Computed values

r²SCAN+rVV10 predicts that the (11-20) surface of WMoN2 (P3m1) (slab thickness = 5.8 Å) has a surface energy of 1.65 J/m2.

DFT-PBEsol predicts that In3PSb2 (P3m1) has a density of states within about 0.4 eV of the Fermi level of 0.068 states/eV per atom.

DFT-r2SCAN gives a neutral Se vacancy (site 2 of 2) in Cd5S3Se2 (Cm) (30-atom cell) a mean outward shift of the defect site's first shell of neighbours of -0.351 Å and a largest shift of a host atom of 0.554 Å.

PET-OMAD-S (machine-learned potential) predicts that LiSc2Pt (Fm-3m) has a volume of 17.3 Å³/atom.

DFT-r2SCAN gives the (110) surface of Ta2TiC3 (I4/mmm) (slab thickness = 8.8 Å) a density of states within about 0.2 eV of the Fermi level of 0.223 states/eV per atom.

DFT-PBE predicts that WCu (P4/mmm) has a density of states within about 0.4 eV of the Fermi level of 0.716 states/eV per atom.

DFT-PBE predicts that a (110)-oriented slab of ZnSe (ca. 12 Å thick) has an ionization energy of 5.70 eV.

r²SCAN+rVV10 predicts that a gold atom occupying a zinc lattice site in tetragonal ZnF2 (substituted fraction x = 1/8) has a net spin moment of the cell of 1 μB and a largest spin moment on one atom of 0.669 μB.

DFT-PBEsol predicts that neutral carbon in an interstitial position in TiN (P63/mmc) (36 atoms/cell) has a density of states within about 0.4 eV of the Fermi level of 0.355 states/eV per atom.

DFT-PBEsol gives neutral hydrogen in an interstitial position in Hf6O (P-31c) (42-atom cell, Hf-rich growth conditions) a formation energy of -0.38 eV.

DFT-PBEsol predicts that the (10-10) surface of InAlO3 (P63/mmc) (slab thickness = 11.3 Å) has an ionization energy of 5.62 eV.

CHGNet 0.3.0 (machine-learned potential) predicts that the (100) surface of HfSnO4 (Cmmm) (slab thickness = 13.5 Å) has a surface energy of 0.84 J/m2.

MACE-MPA-0+D3(BJ) (machine-learned potential) predicts that Bi2Sb2S3TeSe2 (Pm) has a volume of 27.0 Å³/atom.

PBE+D3(BJ) gives a carbon atom occupying a nitrogen lattice site in wurtzite GaN (P63mc) (substituted fraction x = 1/18) (remark: doubtful: it includes the strain energy of another functional's geometry) a substitution energy of 3.59 eV.

DFT-PBEsol gives a 2D slab of InSbTe3 a calculated band gap of 0.25 eV.

DFT-PBE gives the (110) surface of NaLiCl2 (P4/mmm) (slab thickness = 13.4 Å) an electron affinity of 1.32 eV.

HSEsol predicts that a (110)-oriented slab of ZnS (around 10 angstroms thick, outermost sulfur swapped out for tellurium) has a calculated smallest direct gap of 2.175 eV.

DFT-PBEsol predicts that a neutral vacancy on the platinum sublattice (next to 1 Ir, 2 Ni, 1 Pt and 6 Si) in IrPt2Ni5Si8 (Pm) (32 atoms/cell) has a density of states within about 0.4 eV of the Fermi level of 0.278 states/eV per atom.

DFT-PBE gives a neutral vacancy on the nitrogen sublattice (next to 1 Ge and 2 Si) in GeSi5N8 (I-4) (28-atom supercell, referenced to the pure elements) (remark: doubtful) a formation energy of 3.96 eV.

DFT-r2SCAN gives the (001) surface of rock-salt HfN (slab thickness = 11.3 Å) a density of states within about 0.2 eV of the Fermi level of 0.305 states/eV per atom.

PET-OMAD-S (machine-learned potential) predicts that AuCuGe2 (P-3m1) has a formation energy of 0.01 eV/atom.

DFT-PBE gives a sheet of WSeTe (remark: doubtful) an ionization energy of 5.28 eV.

DFT-PBEsol predicts that the (110) surface of Fe3Sn (Fm-3m) (8.4 Å film) has a work function of 4.60 eV.

rev-vdW-DF2 predicts that a boron atom occupying a germanium lattice site in GeSb2S4 (R3m) (substituted fraction x = 1/4) has a lattice constant a of 3.962 Å, a lattice constant c of 37.14 Å, a mean distance from the doped site to its 3 nearest neighbours of 1.830 Å and a change in volume per atom of 1.887 %.

SevenNet-0 (machine-learned potential) predicts that the (11-20) surface of LiBaBi (P-6m2) (slab thickness = 9.7 Å) has a surface energy of 0.47 J/m2.

DFT-PBEsol gives a neutral vacancy on the silicon sublattice (site 3 of 9) in Si9C (R3m) (40-atom cell, C-rich growth conditions) a formation energy of 3.02 eV.

MACE-MPA-0 (machine-learned potential) gives Al2InB3N6 (Cm) a formation energy of -0.78 eV/atom.

DFT-r2SCAN predicts that cubic CdS (F-43m) has a volume of 25.5 Å³/atom. In experiments on it, the volume is 24.81 Å³/atom (diffraction).

DFT-PBEsol predicts that the (010) surface of NbW3 (Cmmm) (slab thickness = 6.8 Å) has a density of states within about 0.2 eV of the Fermi level of 0.979 states/eV per atom.

DFT-PBEsol predicts that Pb substituting for Hg in Mg2Hg (Pnma) (1 in 8) has a substitution energy of 0.70 eV.

DFT-PBEsol gives an arsenic atom occupying a silicon lattice site (site 9 of 9) in CSi3 (Pm) (substituted fraction x = 1/18) a lattice constant a of 6.143 Å, a lattice constant b of 3.453 Å, a lattice constant c of 8.564 Å, a mean distance from the doped site to its 3 nearest neighbours of 2.220 Å and a change in volume per atom of 3.186 %.

DFT-PBEsol gives the (11-20) surface of In3P2Sb (P3m1) (4.3 Å film) a mean distance to the nearest neighbour of 2.539 Å, a distance between the film's outermost nuclei of 3.246 Å and a shortest distance between two atoms of 2.485 Å.